Calculated properties

As measured, CuCl2 (phase not stated) has a density of 3.4 g/cm³ (monoclinic).
Task: estimate the PBE+D3(BJ) result for CuCl2 (space group Fm-3m).
Answer: mass density 3.947 g/cm3, mean nearest-neighbour distance 2.638 Å, a-axis length 6.093 Å and minimum distance from Cu to any other atom 2.638 Å

Task: estimate the r²SCAN result for PbZr3C2Ge2 (space group Cmm2).
Answer: mass density 6.065 g/cm3, mean nearest-neighbour distance 2.280 Å, a-axis length 6.896 Å, lattice constant b 8.586 Å, cell parameter along the c axis 6.013 Å and ⟨d⟩ from the Zr site to its 2 NNs 2.112 Å

Task: estimate the GGA-PBE result for ordered Sn0.25Si0.75 (space group P-3m1).
Answer: mass density 3.521 g/cm3, mean nearest-neighbour distance 2.434 Å, a-axis length 4.052 Å, cell parameter along the c axis 13.47 Å and ⟨d⟩ from the Sn site to its 4 NNs 2.567 Å

Q: What does GGA-PBE give for HfZrCN (space group Cm)?
A: The mass density is 9.880 g/cm3 and the mean nearest-neighbour distance is 2.305 Å.

Q: What does GGA-PBE give for Ti4WC5 (space group R-3m)?
A: The mass density is 7.077 g/cm3, the mean nearest-neighbour distance is 2.163 Å, the a-axis length is 3.063 Å, the cell parameter along the c axis is 37.72 Å and the ⟨d⟩ from the Ti site to its 6 NNs is 2.169 Å.

Task: estimate the r²SCAN result for BaSrHf2O6 (space group Fm-3m).
Answer: mass density 7.958 g/cm3 and mean nearest-neighbour distance 2.239 Å

Q: What does GGA-PBE give for beta′-AuZn (biaxially strained by -2% in the (001) plane)?
A: The mass density is 13.48 g/cm3, the mean nearest-neighbour distance is 2.760 Å, the shortest bond length from Zn to its first coordination sphere is 2.760 Å, the maximum first-shell bond length around zinc is 2.760 Å and the lattice strain perpendicular to the (001) planes is 3.744 %.

Task: estimate the GGA-PBEsol result for ordered MgS0.8Se0.2 (space group I-4m2).
Answer: mass density 2.352 g/cm3, mean nearest-neighbour distance 2.461 Å, a-axis length 4.039 Å, cell parameter along the c axis 28.46 Å and ⟨d⟩ from the Mg site to its 4 NNs 2.471 Å

Task: estimate the GGA-PBEsol result for Co3Pt4Sn4 (space group P3m1).
Answer: mass density 13.51 g/cm3, mean nearest-neighbour distance 2.579 Å, a-axis length 4.333 Å, cell parameter along the c axis 10.82 Å and mean first-shell distance ⟨R⟩ for the Pt site 2.826 Å

Q: What does GGA-PBEsol give for CdZnO2 (space group R3m)?
A: The mass density is 6.257 g/cm3 and the mean nearest-neighbour distance is 2.018 Å.

Task: estimate the r²SCAN result for IrCu2Al3 (space group Fmm2).
Answer: mass density 8.089 g/cm3, mean nearest-neighbour distance 2.416 Å, a-axis length 4.610 Å, lattice constant b 8.297 Å, cell parameter along the c axis 8.593 Å and ⟨d⟩ from the Ir site to its 13 NNs 2.784 Å

In the lab, AuIn2 (Fm-3m) shows a density of 10.3 g/cm³ and a = 6.5 Å (C1 (fluorite or antifluorite type)).
Task: estimate the GGA-PBEsol result for fluorite-type AuIn2.
Answer: mass density 10.15 g/cm3, mean nearest-neighbour distance 2.830 Å, a-axis length 6.535 Å and ⟨d⟩ from the In site to its 4 NNs 2.830 Å

Q: What does GGA-PBEsol give for Ti2MoCN2 (space group Imm2)?
A: The mass density is 6.642 g/cm3, the mean nearest-neighbour distance is 2.098 Å, the a-axis length is 3.005 Å, the lattice constant b is 4.245 Å, the cell parameter along the c axis is 9.082 Å and the ⟨d⟩ from the Mo site to its 6 NNs is 2.157 Å.

Task: estimate the GGA-PBEsol result for Hf2GeSiO8 (space group Cmm2).
Answer: mass density 7.726 g/cm3, mean nearest-neighbour distance 1.873 Å, a-axis length 6.428 Å, lattice constant b 6.473 Å, cell parameter along the c axis 6.051 Å and ⟨d⟩ from the Hf site to its 6 NNs 2.067 Å

Task: estimate the r²SCAN result for Sr2TiNbO6 (space group P4/mmm).
Answer: mass density 5.425 g/cm3, mean nearest-neighbour distance 2.135 Å, a-axis length 3.982 Å, cell parameter along the c axis 7.955 Å and ⟨d⟩ from the Ti site to its 6 NNs 1.986 Å

Q: What does GGA-PBEsol give for AgCrF3 (space group I4/mcm)?
A: The mass density is 5.649 g/cm3, the mean nearest-neighbour distance is 2.133 Å, the a-axis length is 5.602 Å, the cell parameter along the c axis is 8.124 Å and the ⟨d⟩ from the Ag site to its 12 NNs is 2.836 Å.

Experimentally, LaAlO3 (Pm-3m) has a = 3.79 Å (E2_1 (perovskite type), listed as cubic, diffraction). Experimentally, LaAlO3 (rhombohedral perovskite, R-3c) has a density of 6.51 g/cm³.
Q: What does GGA-PBE give for cubic LaAlO3?
A: The mass density is 6.418 g/cm3, the mean nearest-neighbour distance is 2.063 Å, the a-axis length is 3.811 Å and the ⟨d⟩ from the La site to its 12 NNs is 2.695 Å.

Q: What does GGA-PBEsol give for In2GaYN4 (space group I-4)?
A: The mass density is 6.191 g/cm3, the mean nearest-neighbour distance is 2.053 Å, the a-axis length is 4.914 Å, the cell parameter along the c axis is 9.868 Å and the ⟨d⟩ from the Y site to its 4 NNs is 2.224 Å.

In experiments on LaTiO3 (Pm-3m), a = 3.92 Å (diffraction).
Q: What does GGA-PBEsol give for cubic perovskite LaTiO3?
A: The mass density is 6.537 g/cm3, the mean nearest-neighbour distance is 2.115 Å, the a-axis length is 3.907 Å and the ⟨d⟩ from the Ti site to its 6 NNs is 1.953 Å.

Q: What does GGA-PBEsol give for Rb2Li2AsBr (space group R3m)?
A: The mass density is 2.569 g/cm3, the mean nearest-neighbour distance is 2.958 Å, the a-axis length is 5.273 Å, the cell parameter along the c axis is 27.35 Å and the mean first-shell distance ⟨R⟩ for the Rb site is 3.324 Å.

Task: estimate the PBE+D3(BJ) result for InB7N8 (space group Cm).
Answer: mass density 2.850 g/cm3, mean nearest-neighbour distance 1.492 Å, a-axis length 17.16 Å, lattice constant b 2.537 Å, cell parameter along the c axis 8.776 Å and interaxial angle β in the conventional cell 112.6 deg

Task: estimate the GGA-PBEsol result for Sc2AlBiO6 (space group R3) (88% unlike-species pairs, R3 ordering).
Answer: mass density 5.987 g/cm3, mean nearest-neighbour distance 2.011 Å, a-axis length 5.343 Å and cell parameter along the c axis 28.40 Å

Q: What does rev-vdW-DF2 give for Pb4SSeTe2 (space group Pm)?
A: The mass density is 7.817 g/cm3, the mean nearest-neighbour distance is 3.022 Å, the a-axis length is 4.534 Å, the lattice constant b is 4.459 Å, the cell parameter along the c axis is 12.56 Å and the interaxial angle β in the conventional cell is 90.18 deg.

Q: What does GGA-PBEsol give for Sr3V2O5Br2 (space group I4/mmm)?
A: The mass density is 5.114 g/cm3, the mean nearest-neighbour distance is 2.297 Å, the a-axis length is 3.945 Å, the cell parameter along the c axis is 25.22 Å and the ⟨d⟩ from the V site to its 5 NNs is 1.961 Å.

Task: estimate the PBE+D3(BJ) result for Zr2CS2 (space group I4/mmm).
Answer: mass density 4.338 g/cm3, mean nearest-neighbour distance 2.393 Å, a-axis length 4.386 Å, cell parameter along the c axis 10.29 Å and ⟨d⟩ from the Zr site to its 2 NNs 2.193 Å

Experiment gives ZrIr2 (Fd-3m) a = 7.36 Å (C15).
Task: estimate the GGA-PBE result for ZrIr2 (space group Fd-3m).
Answer: mass density 15.44 g/cm3, mean nearest-neighbour distance 2.776 Å, a-axis length 7.424 Å and ⟨d⟩ from the Zr site to its 16 NNs 3.112 Å

Task: estimate the GGA-PBEsol result for Fe3Pt2 (space group I4/mmm).
Answer: mass density 14.15 g/cm3, mean nearest-neighbour distance 2.620 Å, a-axis length 2.663 Å, cell parameter along the c axis 18.46 Å and ⟨d⟩ from the Pt site to its 14 NNs 2.804 Å

Task: estimate the GGA-PBEsol result for Mg4S3Te (space group Cm).
Answer: mass density 2.678 g/cm3, mean nearest-neighbour distance 2.488 Å, a-axis length 15.09 Å, lattice constant b 4.165 Å, cell parameter along the c axis 7.163 Å and interaxial angle β in the conventional cell 117.8 deg

Measurements on ZrS (Fm-3m) find a = 5.25 Å (cF8).
Task: estimate the GGA-PBEsol result for rock-salt ZrS.
Answer: mass density 5.962 g/cm3, mean nearest-neighbour distance 2.580 Å, a-axis length 5.159 Å and ⟨d⟩ from the Zr site to its 6 NNs 2.580 Å

Task: estimate the LDA result for LiZn (space group R-3m).
Answer: mass density 4.445 g/cm3, mean nearest-neighbour distance 2.649 Å, a-axis length 2.649 Å, cell parameter along the c axis 13.34 Å and minimum distance from Zn to any other atom 2.649 Å

Q: What does PBE+D3(BJ) give for AsPN2I4 (space group Cm)?
A: The mass density is 3.908 g/cm3, the mean nearest-neighbour distance is 2.086 Å, the a-axis length is 7.890 Å, the lattice constant b is 14.17 Å, the cell parameter along the c axis is 4.876 Å and the interaxial angle β in the conventional cell is 90.56 deg.

Q: What does GGA-PBEsol give for Ag2Nb4O11 (space group C2/m)?
A: The mass density is 5.512 g/cm3, the mean nearest-neighbour distance is 1.892 Å, the a-axis length is 15.74 Å, the lattice constant b is 3.780 Å, the cell parameter along the c axis is 9.469 Å and the interaxial angle β in the conventional cell is 125.3 deg.